DFT results

r²SCAN gives Sn4CSi3 [Amm2] a maximum first-shell C–neighbour separation r_max of 2.385 angstrom.

BEEF-vdW gives orthorhombic MgCd2SnO4 [#44] (under 5 GPa) a DOS within ~0.2 eV of E_F of 0.063 states/eV per atom.

r²SCAN gives tetragonal RuCu3Al5 [#119] (uniaxial strain ∥ [100]: +2.4%) an atomic volume of 16 Å^3/atom.

r²SCAN predicts that tetragonal Ni8Ag [#139] has a magnetic moment per atom of 0.6 μB per atom.

HSE06+D3(BJ) gives trigonal ordered In0.125Ga0.875Te0.25Se0.75 [#156] a theoretical lowest direct bandgap of 0.763 eV.

GGA-PBEsol gives HfPd2Te3Se3 [P3m1] a DOS within ~0.2 eV of E_F of 0.471 states/eV per atom.

r²SCAN predicts that orthorhombic Lu3NbO7 [#62] has a ρ of 8.693 g/cm^3, a mean nearest-neighbour (NN) spacing of 2.066 angstrom, a cell parameter a of 7.266 angstrom, a unit-cell parameter b of 10.34 angstrom, a lattice parameter c of 7.422 angstrom and a Lu-site bond distance averaged over the first neighbor shell of 2.299 angstrom.

MS-B86bl predicts that cubic PdNi4Ag [#216] (at the lattice parameters of PdCu4Ag) has a magnetic moment per atom of 0.4 μB per atom.

GGA-PBEsol gives rhombohedral GdNiO2 [#166] a DOS within ~0.2 eV of E_F of 1.260 states/eV per atom, a mean magnitude of the group velocity on the Fermi surface of 1.061 10⁵ m/s, a spin polarization ratio near the Fermi energy of 100 % and a maximum local spin moment of 6.741 Bohr magnetons.

LDA gives BaSr2Lu2O6 [I4/mmm] a theoretical lowest direct bandgap of 2.439 eV.

LAK predicts that rhombohedral Li2CaAg2As2 [#166] (uniaxial strain ∥ [0001]: -0.75%) has a DOS within ~0.2 eV of E_F of 0.044 states/eV per atom.

HSE06+D3 gives monoclinic SbSe2 [#12] (+2% biaxial (001) strain at constant perpendicular cell length) a theoretical bandgap energy of 1.3 eV.

Measurements on unstrained SiO2 (P42/mnm) find an optical gap of 8.75 eV (single crystal, 290 K, optical absorption threshold). HSE gives coesite (silica) [#15] (under biaxial strain of -1% in the (100) plane) a theoretical lowest direct bandgap of 7.949 eV and a 50th-percentile optical transition energy of 15.62 eV.

Experimentally, BiOF (P4/nmm) has a band gap of 3.4 eV. HSE predicts that zavaritskite (BiOF) [P4/nmm] has a theoretical bandgap energy of 3.8 eV.

r2SCAN+D3(BJ) predicts that trigonal ordered Ga0.625Al0.375Se0.625S0.375 [#156] (uniaxial strain ∥ [1-100]: +0.75%) has a theoretical lowest direct bandgap of 1.767 eV.

PET-OMAD-S+D3(BJ) (machine-learned potential) predicts that monoclinic Ca4Mg2As2BiSb [#8] has a ΔH_f of -1.0 eV/atom.

HSE predicts that Ba2AgPd3Al4 [P-4m2] has a DOS within ~0.2 eV of E_F of 0.469 states/eV per atom.

HISS gives cubic TaRuFeIn [#216] a theoretical lowest direct bandgap of 1.831 eV, a Hill-averaged shear modulus G_H of 147.5 GPa, a Hill Young's modulus E_H of 366.9 GPa, an elastic constant C11 of 401.9 GPa, an elastic constant C12 of 157.4 GPa and an elastic constant C44 of 167.2 GPa.

EAM (force field) predicts that hexagonal PdPtFe6 [#187] has an atomic volume of 12 Å^3/atom.

r²SCAN predicts that monoclinic Rb2AsGeH [#11] (at the lattice parameters of Rb2AsSnH) has a mean nearest-neighbour (NN) spacing of 2.373 angstrom and a Ge-site bond distance averaged over the first neighbor shell of 1.647 angstrom.

r²SCAN gives BaCuSb [P63/mmc] (+1.5% biaxial strain in the (10-10) plane) an atomic volume of 30 Å^3/atom.

GGA-PBEsol predicts that tetragonal BaCaPb [#129] has a Hill-averaged shear modulus G_H of 15.33 GPa, a Hill Young's modulus E_H of 38.63 GPa, an elastic constant C11 of 50.00 GPa, an elastic constant C12 of 8.90 GPa, an elastic constant C13 of 19.25 GPa and an elastic constant C33 of 46.80 GPa.

HSE predicts that cubic Nb2MoAl [#225] has a lowest optical phonon frequency at Γ (imaginary shown as negative) of 97.64 cm⁻¹.

r2SCAN-L gives tetragonal CaMgAuSi2 [#119] a DOS within ~0.2 eV of E_F of 0.207 states/eV per atom.

HSE gives cubic Hg2CaGe [#225] a ΔH_f of -0.2 eV/atom.

r²SCAN gives tetragonal Ti5WMn4 [#123] (under 4 GPa) a cell parameter a of 2.954 angstrom, a lattice parameter c of 15.28 angstrom, a ρ of 8.011 g/cm^3 and a mean nearest-neighbour (NN) spacing of 2.551 angstrom.

HSE gives monoclinic C4H7I2NS2 [#9] a theoretical lowest direct bandgap of 3.252 eV.

RPA@r2SCAN predicts that orthorhombic NiRhAl4 [#65] has a ΔH_f of -0.6 eV/atom.

r²SCAN predicts that tetragonal K2BaPtO4 [#119] has an atomic volume of 17 Å^3/atom.

PBE0 predicts that monoclinic C6Br4O6Ru2 [#12] (under 8 GPa) has a theoretical lowest direct bandgap of 4.124 eV.

In the lab, unstrained CdF2 (fluorite, Fm-3m) shows a bulk modulus of 100.56 GPa (295 K, isothermal, ultrasonic pulse). GGA-PBEsol gives PbCl2-type cadmium fluoride (at the lattice parameters of CaF2) a K_0 of 80 GPa.

mBJ gives cubic Pb2AlTaO6 [#225] an optical absorption threshold at 10 per micron of 4.682 eV, a power reflection coefficient at 589 nm of 15.88 %, a refractive index at 589 nm of 2.325, a k at 589 nm of 0.000, a refractive index at 193 nm of 2.604 and a k at 193 nm of 1.912.